Q: What does GFN1-xTB (tight binding) give for GeSi₉ [Imm2]?
A: The V/N is 22 Å³/atom.

Q: What does DFT-r2SCAN give for CdKI₃ [Pm3̄m] (at p = 4 GPa)?
A: The V/N is 37 Å³/atom.

Q: What does PET-MAD-S 1.6 (machine-learned potential) give for SnGeSi₄ [Imm2]?
A: The V/N is 23 Å³/atom.

Task: estimate the GFN1-xTB (tight binding) result for Ni₄CoSi₁₀ [R3̄m] (uniaxially strained by -2.25% along [0001]).
Answer: V/N 15 Å³/atom

Task: estimate the DFT-PBEsol result for MoW [Cmme] (+1.6% isotropic strain within the (001) plane).
Answer: V/N 16 Å³/atom

Q: What does SevenNet-0 (machine-learned potential) give for TiZrCN [P4/mmm] (-1.5% uniaxial strain along [100])?
A: The V/N is 11 Å³/atom.

Q: What does DFT-PBEsol give for GaIn₂AsSb₂ [P3m1] (uniaxially strained by +2% along [11̄00])?
A: The V/N is 31 Å³/atom.

Q: What does vdW-DF-cx give for matlockite-type BaFBr [P4/nmm]?
A: The V/N is 24 Å³/atom.
As measured, BaFBr (P4/nmm) has a volume of 25.20 Å³/atom (diffraction).

Q: What does MACE-MPA-0+D3(BJ) (machine-learned potential) give for alpha-rhodium(III) oxide?
A: The V/N is 11 Å³/atom.

Task: estimate the SevenNet-0 (machine-learned potential) result for B1 indium nitride.
Answer: V/N 13 Å³/atom
Experimentally, InN (P63mc) has a volume of 15.39 Å³/atom (diffraction).

Task: estimate the DFT-PBE result for cubic lead hafnate [Pm3̄m] (at p = 3 GPa).
Answer: V/N 14 Å³/atom
As measured, PbHfO3 (Pbam) at ambient pressure has a volume of 14.10 Å³/atom (100 K, diffraction).

Task: estimate the DFT-PBE result for β-Zn2P2O7 [C2/m].
Answer: V/N 11 Å³/atom
In experiments on Zn2P2O7 (C2/c), the volume is 10.96 Å³/atom (diffraction).

Q: What does DFT-PBE give for V₂Se₈I [I422] (uniaxially strained by +1.5% along [110])?
A: The V/N is 27 Å³/atom.

Task: estimate the DFT-r2SCAN result for SnSiGe2 [P3m1].
Answer: V/N 25 Å³/atom

Q: What does r2SCAN+rVV10 give for monoclinic indium monoselenide (+1.2% isotropic strain within the (001) plane)?
A: The V/N is 27 Å³/atom.

Task: estimate the GFN1-xTB (tight binding) result for InGaN₂ [R3̄m] (-2.4% isotropic strain within the (0001) plane).
Answer: V/N 12 Å³/atom

Task: estimate the r2SCAN+D3(BJ) result for MgSn5O6 [Cm] (at 9 GPa).
Answer: V/N 15 Å³/atom

Q: What does r2SCAN+D3(BJ) give for ReVS₂Te₂ [P6̄m2]?
A: The V/N is 22 Å³/atom.

Q: What does GFN1-xTB (tight binding) give for gallium nitride (GaN) [P6₃/mmc]?
A: The V/N is 13 Å³/atom.
In experiments on GaN (P63mc), the volume is 11.52 Å³/atom (diffraction).

Task: estimate the DFT-PBEsol result for perovskite barium stannate (Pmmm prior to relaxation).
Answer: V/N 14 Å³/atom
As measured, it has a volume of 13.87 Å³/atom (diffraction).

Q: What does DFT-PBEsol give for VReAsP [P3m1] (at p = 1.5 GPa)?
A: The V/N is 14 Å³/atom.

Q: What does PET-MAD-S 1.6 (machine-learned potential) give for AgNaCl₂ [P3m1]?
A: The V/N is 22 Å³/atom.

Q: What does PBE+D3 give for BiSb₃Te₆ [Cm]?
A: The V/N is 33 Å³/atom.

Q: What does DFT-PBEsol give for perovskite-type Rh₃GdB (uniaxially strained by -1.2% along [001])?
A: The V/N is 14 Å³/atom.
In the lab, unstrained Rh3GdB (Pm-3m) shows a volume of 14.64 Å³/atom (diffraction).